Calculated properties

formula  space group  system  method  remark  result  experimental value
CsCl-type TiZn  -  -1.6% biaxial strain in the (001) plane  WC  -  strain energy E_s 1.820 meV/atom; avg. in-plane stress (+ = tension) -0.992 GPa  -
L12 Au3Ag  Pm-3m  -  optB88-vdW  -  bulk modulus B 132 GPa  -
isoferroplatinum (FePt3)  -  -  DFT-PBEsol  not the ground state  magnetic moment 1.03 μ_B/atom  Fe0.25Pt0.75 (alloy, Fm-3m): saturation moment per atom = 0.94 μB (4.2 K, magnetization)
ordered Mg0.5Zn0.5O  Pmn21  -  DFT-PBEsol  -  volume 11.9 A^3/atom  -
Fe5Pt3Ni2  P4/mmm  -3% biaxial strain in the (100) plane  EAM (force field)  -  volume 11.9 A^3/atom  -
BaYFe3O7  Cmm2  -  PBE+U  -  magnetic moment 0.42 μ_B/atom  -
rock-salt CoH  -  -  WC  -  ΔH_f -0.05 eV/atom  -
TaWS2Se2  P3m1  +1.5% biaxial strain in the (0001) plane  PBE+D3(BJ)  -  lattice strain Δd/d_0 of the (0001) planes -0.373 %  -
TiPtS4  P2/m  -  PBE+D3(BJ)  doubtful: the gap is so narrow that the bands may be inverted  effective mass of electrons 0.38 m_e  -
BiNbO4  Pnna  -  PET-OMat-S (machine-learned potential)  -  volume 14.6 A^3/atom  volume = 13.83 Å³/atom (diffraction)
ordered Sn0.25Ge0.75Se  -  atomically thin sheet  DFT-PBE  doubtful  E_vac − E_VBM 4.42 eV  -
KScNb2O6  P4/mmm  at 15 GPa  DFT-PBE  -  volume 11.9 A^3/atom  -
Sr2ZnN2  I4/mmm  +1% biaxial strain in the (001) plane  DFT-PBEsol  -  unit cell dimension a 3.855 Å; lattice parameter c 12.64 Å; ρ 4.751 g/cm3; mean distance to the closest neighbouring atom 2.090 Å; d_min(Zn–first shell) 1.820 Å; longest Zn–neighbour distance in the first coordination sphere 1.820 Å  unstrained Sr2ZnN2 (I4/mmm): a = 3.857, c = 12.935 Å (diffraction)
ordered Mo0.5W0.5Te2  -  atomically thin sheet, -0.75% biaxial strain in its plane  DFT-PBE  -  electron affinity (EA) 3.51 eV  -
AlScO3  P3m1  -  GW (G₀W₀@PBE)  -  calculated lowest direct bandgap 5.429 eV  -
GeSb2S4  -  atomically thin sheet, on the lattice of GeSb2Se4  rev-vdW-DF2  doubtful  work function Φ 6.37 eV  -
Ta2MoGa  Fm-3m  on the lattice of Ta2MoHg  DFT-PBEsol  -  density of states at the Fermi energy 1.530 states/eV per atom  -
BaCaTi2O6  Fm-3m  on the lattice of BaSrTi2O6  BLYP  -  reciprocal of the direction-averaged inverse hole effective mass 1.167 m_e  -
W2NbCN2  Pm  -  MACE-MPA-0 (machine-learned potential)  -  ΔH_f -0.30 eV/atom  -
CO2 phase V  -  -  r2SCANh  -  calculated bandgap energy 9.60 eV  -
3C-SiC  F-43m  -0.75% uniaxial strain along [110]  DFT (r2SCAN)  -  effective mass of electrons 0.29 m_e  unstrained SiC (zincblende, F-43m): electron mass = 0.31 m_e
Sc6GaN7  Immm  -1% biaxial strain in the (001) plane  DFT-PBEsol  -  strain energy E_s 3.538 meV/atom; avg. in-plane stress (+ = tension) -4.994 GPa  -
hcp Ag  -  -  EAM (force field)  -  bulk modulus B 105 GPa  Ag (fcc, Fm-3m): bulk modulus = 104 GPa
LaGa2N3  P-3m1  -  DFT-PBEsol  -  volume 12.0 A^3/atom  -
PbSe  -  sheet, -0.5% uniaxial strain in its plane, at right angles to a shortest lattice vector  DFT (r2SCAN)  -  strain energy E_s 0.151 meV/atom; uniaxial stress (tension positive) -0.175 N/m  -
ordered Bi2Se0.5Te2.5  Cm  -  vdW-DF-C09  doubtful: it includes the strain energy of another functional's geometry  ΔH_f -0.18 eV/atom  -
WS2  -  sheet, +1% biaxial strain in its plane  DFT-PBE  -  electron affinity (EA) 4.05 eV  -
GeSi2N4  Cc  -0.75% biaxial strain in the (001) plane  DFT-PBEsol  -  unit cell dimension a 6.489 Å; unit-cell parameter b 9.262 Å; lattice parameter c 5.689 Å; ρ 4.365 g/cm3; mean distance to the closest neighbouring atom 1.748 Å; d_min(Ge–first shell) 1.815 Å  -
HfRuN2  P-6m2  on the lattice of HfZrN2  rVV10  -  calculated bandgap energy 0.00 eV  -
ZrNBr  -  atomically thin sheet, -2% biaxial strain in its plane  DFT-PBEsol  -  reciprocal of the direction-averaged inverse hole effective mass 1.619 m_e; strain energy E_s 11.96 meV/atom; mean normal membrane stress (tension positive) -5.072 N/m  -
ordered HgSe0.5Te0.5  R3m  -  DFT-PBEsol  doubtful  arithmetic mean of the Voigt and Reuss shear moduli 12.13 GPa; isotropic Young's modulus in the Voigt–Reuss–Hill (VRH) scheme 33.60 GPa; second-order elastic constant C11 67.68 GPa; second-order elastic constant C33 75.41 GPa; second-order elastic constant C44 11.41 GPa; transverse elastic wave velocity in the polycrystal 1.252 km/s  -
Ni4HfZrSi4  Cmmm  -  DFT-PBEsol  -  longest Zr–neighbour distance in the first coordination sphere 3.041 Å  -